Calculated properties

When cubic Cu$_{3}$Ni [#221] is calculated with MEAM (force field), the bulk modulus is 154 GPa.
We ran PET-OMat-S (machine-learned potential) on orthorhombic Na$_{2}$In$_{3}$Pb$_{3}$ [#47] and found that its bulk modulus is 30 GPa.
We ran SevenNet-l3i5+D3(BJ) (machine-learned potential) on monoclinic ordered Sb$_{2}$Se$_{1.5}$Te$_{1.5}$ [#12] and found that its bulk modulus is 34 GPa.
When trigonal ReW$_{2}$O$_{9}$ [#164] is calculated with MACE-MPA-0 (machine-learned potential), the bulk modulus is 204 GPa.
We ran PET-MAD-S 1.6 (machine-learned potential) on cubic Ga$_{4}$As$_{3}$N [#215] and found that its bulk modulus is 82 GPa.
When Ag4CaCdN2I2 [I4/mmm] is calculated with DFT-PBEsol, the bulk modulus is 81 GPa.
When normal spinel zinc orthostannate is calculated with MACE-MPA-0 (machine-learned potential), the bulk modulus is 153 GPa. When it is measured, the bulk modulus is 150 GPa (inverse cubic spinel, 300 K, high-pressure synchrotron powder XRD).
When chalcopyrite In$_{0.5}$Ga$_{0.5}$Sb is calculated with PET-OMAD-S (machine-learned potential), the bulk modulus is 45 GPa.